We ran PET-MAD-S 1.6 (machine-learned potential) on rhombohedral P<sub>4</sub>Te<sub>3</sub> (R-3m) (remark: doubtful: it includes the strain energy of another functional's geometry) and found that its formation enthalpy is 0.25 eV/atom.

We ran DFT (LDA) on C6H2F4 (P21/c) and found that its atomic volume is 9.8 Å³/atom. Measurements on C6H2F4 (P21/c) find a volume of 11.81 Å³/atom (173 K, diffraction).

When monoclinic NbWMoS<sub>6</sub> (Cm) is calculated with r2SCAN+rVV10, the formation enthalpy is -1.12 eV/atom.

We ran DFT-PBEsol on monoclinic Na<sub>2</sub>VS<sub>2</sub>F (C2/m) (strained +1.12% in shear between [010] and [100]) and found that its mean nearest-neighbour distance is 2.369 Å, its shortest bond length from V to its first coordination sphere is 2.393 Å and its maximum first-shell V–neighbour separation r<sub>max</sub> is 2.409 Å.